Simulation summary

- tetragonal InTiGa<sub>2</sub> (No. 123): DFT (PBEsol) cell volume per atom 17 Å³/atom
- monoclinic HfH<sub>2</sub>Se<sub>2</sub> (No. 12): vdW-DF-cx cell volume per atom 22 Å³/atom
- cubic GaN: PET-OMAD-S (machine-learned potential) cell volume per atom 11 Å³/atom; vs measured: GaN (P63mc): volume 11.52 Å³/atom (diffraction)
- Zr2As (P4/nmm): r2SCAN+rVV10 cell volume per atom 20 Å³/atom
- hexagonal NbWRuC (No. 187): SevenNet-l3i5 (machine-learned potential) cell volume per atom 13 Å³/atom
- rhombohedral ordered Cd<sub>0.4</sub>Zn<sub>0.6</sub>Se<sub>0.6</sub>Te<sub>0.4</sub> (No. 160): MACE-MPA-0+D3(BJ) (machine-learned potential) cell volume per atom 27 Å³/atom
- cubic Na<sub>3</sub>SeO<sub>4</sub>H (No. 215): DFT (PBEsol) cell volume per atom 14 Å³/atom
- LaN2 (I4/mmm): MACE-MPA-0 (machine-learned potential) cell volume per atom 15 Å³/atom
- Zr3InN (Pm-3m): DFT (PBEsol) cell volume per atom 18 Å³/atom
- rhombohedral PtS<sub>2</sub> (No. 166), ε<sub>biax</sub> = -1.2% in the (0001) plane: rev-vdW-DF2 cell volume per atom 19 Å³/atom; vs measured: unstrained PtS2 (P-3m1): volume 18.26 Å³/atom (diffraction)
- SrSe4 (Cmmm): DFT (r2SCAN) cell volume per atom 29 Å³/atom
- L12 Ni<sub>3</sub>Ge: rev-vdW-DF2 cell volume per atom 11 Å³/atom
- rhombohedral Ba<sub>2</sub>ZnGe (No. 160): BEEF-vdW cell volume per atom 39 Å³/atom
- rhombohedral V<sub>5</sub>Si (No. 166): DFT (PBEsol) cell volume per atom 13 Å³/atom
- rhombohedral ScIn<sub>3</sub>BN<sub>5</sub> (No. 160): hybrid DFT (HSE06) cell volume per atom 13 Å³/atom
- tetragonal MoSi (No. 129): PET-OMAD-S (machine-learned potential) cell volume per atom 14 Å³/atom
- Ca3MgO4 (Cmmm), +1.6% uniaxial strain along [001]: r2SCAN+D3(BJ) cell volume per atom 13 Å³/atom
- Tl2AgIrCl6 (P-3m1, #164): hybrid DFT (HSE06) cell volume per atom 30 Å³/atom
- Cs2AgTlCl4F2 (I4/mmm, No. 139): DFT (r2SCAN) cell volume per atom 26 Å³/atom
- AgZn3InS5 (P1), at 4 GPa: PET-OMat-S (machine-learned potential) cell volume per atom 21 Å³/atom
- monoclinic CuAgGa<sub>2</sub>Br<sub>8</sub> (No. 5): r2SCAN+D3(BJ) cell volume per atom 30 Å³/atom
- trigonal BaSr<sub>2</sub>MgSi<sub>2</sub>O<sub>8</sub> (No. 164): vdW-DF3-opt2 cell volume per atom 13 Å³/atom
- trigonal Zr<sub>3</sub>VIn<sub>2</sub>C<sub>2</sub> (No. 156): PET-MAD-S 1.6 (machine-learned potential) cell volume per atom 17 Å³/atom
- tetragonal F (No. 87), under an applied pressure of 2 GPa: HSE06+D3(BJ) cell volume per atom 14 Å³/atom
- cubic ordered Mg<sub>0.75</sub>Hg<sub>0.25</sub>Te (No. 215), +1.5% uniaxial deformation along [001]: r2SCAN+D3(BJ) cell volume per atom 34 Å³/atom
- orthorhombic Li<sub>5</sub>AuCu<sub>4</sub> (No. 65): MS-B86bl cell volume per atom 13 Å³/atom
- rhombohedral ordered InP<sub>0.2</sub>Sb<sub>0.8</sub> (No. 160), ε<sub>biax</sub> = -3% in the (0001) plane: hybrid DFT (HSE06) cell volume per atom 32 Å³/atom
- trigonal ordered In<sub>0.5</sub>Ga<sub>0.5</sub>S<sub>0.5</sub>Se<sub>0.5</sub> (No. 156), ε<sub>biax</sub> = -1.5% in the (0001) plane: rev-vdW-DF2 cell volume per atom 25 Å³/atom
- rhombohedral NbTa<sub>2</sub>C<sub>2</sub> (No. 166): vdW-DF3-opt1 cell volume per atom 13 Å³/atom
- cubic NiPtAl<sub>2</sub> (No. 225): rSCAN cell volume per atom 13 Å³/atom
- SrCd4Se2S3 (Immm): DFT (r2SCAN) cell volume per atom 23 Å³/atom
- orthorhombic ordered Mg<sub>0.25</sub>Zn<sub>0.75</sub>S<sub>0.25</sub>Se<sub>0.75</sub> (No. 25): PET-MAD-S 1.6 (machine-learned potential) cell volume per atom 23 Å³/atom